Simulation summary

VFeAs2 (Pmn21) by DFT (r2SCAN) -> magnetic moment at the V site 1.04 μB, magnetic moment at the Fe site 2.17 μB
VFe2B4 (Immm) by DFT (r2SCAN) -> shear modulus G 202 GPa, Young's modulus of elasticity 474 GPa, Poisson ratio 0.18, ρ_calc 6.13 g cm⁻³, bulk modulus (K) 241 GPa, AU 0.08
TaPd14Cu (P4/mmm) by DFT (r2SCAN) -> 400–700 nm absorption cross section per volume of a sphere in water in the small-particle limit 14 μm²/μm³, 700–1350 nm absorption cross section per volume of a sphere in water in the small-particle limit 3.3 μm²/μm³
Sr6N3I2Cl (P-3m1) by hybrid DFT (HSE06) -> calculated min. direct gap 2.86 eV, calculated electronic band gap Eg with SOC included 2.85 eV, calculated direct gap Eg,dir with spin-orbit coupling included 2.85 eV
CuMg4O5 (C2/m) by DFT (r2SCAN) -> hole effective mass along b 2.9 mₑ, hole effective mass mh* at 4° from the (001) normal 15 mₑ
Rb6CaO4 (P63mc) by hybrid DFT (HSE06) -> calculated E_gap 2.84 eV
La2Ni3ZnAs4 (P-4m2) by DFT (r2SCAN) -> cell volume per atom 17.6 Å^3/atom
MgRuRhGe (F-43m) by DFT (r2SCAN) -> per-atom electron population of the occupied Ge(4p) states 2.9, mean energy of the filled germanium 4p states measured from the Fermi level -4.27 eV
AgHg2PO4 (Pbam) by DFT (r2SCAN) -> stiffness coefficient c44 20.7 GPa, stiffness coefficient c55 23.6 GPa, stiffness coefficient c66 31.9 GPa
monoclinic potassium hexabromotellurate(IV) (P21/c) by r2SCAN+rVV10 -> calculated min. direct gap 2.58 eV, calculated electronic band gap Eg with SOC included 2.17 eV; vs expt.: optical gap = 2.17 eV (optical)
Y3NiPt2Pb3 (P-62m) by DFT (r2SCAN) -> 400–700 nm absorption cross section per volume of a sphere in water in the small-particle limit 13 μm²/μm³, 700–1350 nm absorption cross section per volume of a sphere in water in the small-particle limit 4.0 μm²/μm³
Rb3CeAc2Se6 (C2/m) by r2SCAN+rVV10 -> VB1–VB2 splitting in the spin channel of the VBM 1.54 eV, depth of the opposite-spin valence-band top below the VBM 1.51 eV
Cu2AlF6 (Pnnm) by r2SCAN+U -> magnetic moment at the Cu site 0.43 μB
ZrTiCu2 (Fm-3m) by DFT (r2SCAN) -> free-carrier plasma frequency 3.84 eV, vF,rms 4.31 ×10⁵ m/s, figure of merit ρ0λ 15.6 ×10⁻¹⁶ Ω m², spin polarization of the current -60 %
Ra2FeWO6 (I4/mmm) by r2SCAN+U shifted to the HSE06 gap -> n⊥c (λ = 589 nm) 2.32, refractive index n in the crystallographic c direction at λ = 589 nm 2.27
VPd6Al (P4/mmm) by DFT (r2SCAN) (remark: metallic, and in good metals electrons carry most of the heat) -> Pugh ratio (K/G) 2.67, longitudinal sound velocity vL 5.20 km/s, speed of sound (transverse waves) 2.60 km/s, Debye sound velocity vD 2.92 km/s, T_Debye 356 K, minimum phonon thermal conductivity 0.97 W/mK
ordered Mg0.5Hg0.5Br (R-3m) by r2SCAN+rVV10 -> effective mass of holes in the a–b plane 0.58 mₑ
SnP7 (P21/c) by DFT (r2SCAN) -> E(VB) − E(VB−1) 0.10 eV
Y4NiSe3 (Cmmm) by DFT (r2SCAN) -> D(EF) 0.50 per eV per atom
Mg3Rh5Si2 (P4/mbm) by DFT (r2SCAN) -> closest Rh–Si contact distance 2.30 angstrom, closest Mg–Rh contact distance 2.66 angstrom, closest Mg–Si contact distance 2.70 angstrom
Ba2OIF (Cmme) by r2SCAN+rVV10 -> average QTAIM charge of Ba 1.53 e, average QTAIM charge of O -1.41 e, average QTAIM charge of I -0.80 e, average QTAIM charge of F -0.86 e
Zn2AuTe3 (Cc) by r2SCAN+rVV10 -> cell volume per atom 28.5 Å^3/atom
PbInVCl6 (P312) by r2SCAN+U+rVV10 shifted to the HSE06 gap -> n⊥c (λ = 589 nm) 2.08, refractive index n in the crystallographic c direction at λ = 589 nm 2.07
Nb4Mo2Al3C3 (C2/c) by DFT (r2SCAN) -> cell volume per atom 14.1 Å^3/atom
InSnTe3 (C2/m) by r2SCAN+rVV10 -> 400–700 nm absorption cross section per volume of a sphere in water in the small-particle limit 11 μm²/μm³, 700–1350 nm absorption cross section per volume of a sphere in water in the small-particle limit 4.9 μm²/μm³
Ti(PO4)F (C2/c) by DFT (r2SCAN) -> cell volume per atom 12.0 Å^3/atom
La2AtBr5 (Pm) by r2SCAN shifted to the HSE06 gap+SOC -> E_onset (direct absorption, α = 1/μm) 3.41 eV, calculated absorption onset relative to the band gap 0.04 eV, E_onset (direct absorption, α = 10/μm) 3.74 eV, direct-transition absorption coefficient α(589 nm) 0.00 per μm, theoretical maximum power conversion efficiency of a 0.5 μm thick solar cell from direct absorption 1.7 %
Li4Gd3Si4 (Immm) by DFT (r2SCAN) -> mean Li Bader volume 3.4 Å³, mean Gd Bader volume 19.4 Å³, mean Si Bader volume 33.6 Å³
Ca3Ge2P4 (P21/c) by DFT (r2SCAN) -> CB effective mass me* at 8° from the a* direction 0.36 mₑ, electron effective mass in a direction tilted 8 degrees from the c axis 0.63 mₑ, electron effective mass me* along the b direction 1.7 mₑ
NaBiWMoO8 (I-4) by r2SCAN shifted to the HSE06 gap+SOC -> refractive index n (λ → ∞) 2.22, electronic contribution to the dielectric constant 4.95, 589 nm refractive index 2.31, Δn (long-wavelength limit) 0.104, optical anisotropy Δn (589 nm) 0.132, νd 18
Ba2YScO5 (Cmc21) by DFT (r2SCAN) -> mean Ba Bader volume 23.5 Å³, mean Y Bader volume 12.8 Å³, mean Sc Bader volume 9.3 Å³, mean O Bader volume 16.0 Å³
PbV2Cl6 (P-31m) by r2SCAN+U+rVV10 -> magnitude of the spin contribution to the vanadium magnetic moment in the presence of SOC 2.47 μB